DFT results

Crystal	Symmetry	System	Theory	Result	lab value
La2Co3	Cmce	-	PBEsol	a-axis lattice constant 4.710 Å; unit-cell parameter b 10.12 Å; unit-cell parameter c 7.584 Å; ρ 8.348 g/cm^3; average nearest-neighbour interatomic distance 2.578 Å; minimum distance from Co to its nearest neighbors 2.355 Å	a = 4.853, b = 10.35, c = 7.801 Å (on the paper's own axes)
Sc4Ir7Co	C2/m	+0.8% uniaxial strain along [001]	PBEsol	a-axis lattice constant 8.765 Å; unit-cell parameter b 5.170 Å; unit-cell parameter c 9.046 Å; ρ 13.72 g/cm^3; average nearest-neighbour interatomic distance 2.656 Å; minimum distance from Sc to its nearest neighbors 2.928 Å	-
indium(I) bromide (InBr)	-	two-dimensional structure	PBE	a-axis lattice constant 4.675 Å; average nearest-neighbour interatomic distance 3.028 Å; thickness excluding van der Waals radii 3.401 Å	-
BaLiTeF	P4/nmm	-1.6% biaxial strain in the (110) plane	PBEsol	a-axis lattice constant 4.462 Å; unit-cell parameter c 9.462 Å; ρ 5.130 g/cm^3; average nearest-neighbour interatomic distance 2.697 Å; minimum distance from Ba to its nearest neighbors 2.638 Å; d_max from Ba to its first coordination shell 2.638 Å	-
Sn₃GeSi₂N₈	Pm	+0.5% isotropic strain within the (100) plane	PBE	a-axis lattice constant 8.322 Å; unit-cell parameter b 3.223 Å; unit-cell parameter c 8.435 Å; ρ 5.027 g/cm^3; average nearest-neighbour interatomic distance 1.855 Å; minimum distance from Sn to its nearest neighbors 1.988 Å	-
NdVO₃	Pm-3m	under 6 GPa pressure	PBEsol	a-axis lattice constant 3.770 Å; ρ 7.535 g/cm^3; average nearest-neighbour interatomic distance 2.041 Å; minimum distance from Nd to its nearest neighbors 2.666 Å; d_max from Nd to its first coordination shell 2.666 Å; change in cell volume -2.626 %	NdVO3 (Pm-3m) at ambient pressure: a = 3.89 Å (diffraction); NdVO3 (perovskite, Pnma) at ambient pressure: density = 6.868 g/cm³ (from unit-cell volume)
C54 TiSi2	Fddd	+0.5% biaxial strain in the (001) plane	PBE	a-axis lattice constant 4.836 Å; unit-cell parameter b 8.318 Å; unit-cell parameter c 8.557 Å; ρ 4.015 g/cm^3; average nearest-neighbour interatomic distance 2.546 Å; minimum distance from Si to its nearest neighbors 2.538 Å	TiSi2 (Fddd): a = 4.8, b = 8.268, c = 8.552 Å (diffraction, on the paper's own axes); unstrained TiSi2 (orthorhombic, Fddd): density = 4.13 g/cm³ (X-ray density)
LaSb₂CoO₆	R3	under 7.5 GPa pressure	PBEsol	a-axis lattice constant 5.658 Å; unit-cell parameter c 13.58 Å; ρ 7.110 g/cm^3; average nearest-neighbour interatomic distance 2.123 Å; average Co-site bond length (6 nearest neighbors) 2.102 Å	-
ScInO₃	R32	+1% strain applied along the [1-100] axis	PBEsol	a-axis lattice constant 5.434 Å; unit-cell parameter c 14.41 Å; ρ 5.657 g/cm^3; average nearest-neighbour interatomic distance 2.092 Å; minimum distance from Sc to its nearest neighbors 2.063 Å; d_max from Sc to its first coordination shell 2.193 Å	-
Ti3C2Ge	P63/mmc	-1% uniaxial strain along [1-100]	PBEsol	a-axis lattice constant 3.045 Å; unit-cell parameter c 17.76 Å; ρ 5.561 g/cm^3; average nearest-neighbour interatomic distance 2.192 Å; minimum distance from Ti to its nearest neighbors 2.066 Å; d_max from Ti to its first coordination shell 2.178 Å	unstrained Ti3C2Ge (P63/mmc): a = 3.09, c = 17.76 Å, density = 5.55 g/cm³
SnZnO2	P4mm	at 4 GPa	PBE+D3(BJ)	a-axis lattice constant 3.847 Å; unit-cell parameter c 4.012 Å; ρ 6.043 g/cm^3; average nearest-neighbour interatomic distance 2.062 Å; minimum distance from O to its nearest neighbors 2.010 Å; d_max from O to its first coordination shell 2.219 Å	-
BiNbSe₄	P2/m	+4.5% isotropic strain within the (100) plane	PBE+D3(BJ)	a-axis lattice constant 5.579 Å; unit-cell parameter b 3.890 Å; unit-cell parameter c 7.265 Å; ρ 6.513 g/cm^3; average nearest-neighbour interatomic distance 2.666 Å; minimum distance from Nb to its nearest neighbors 2.586 Å	-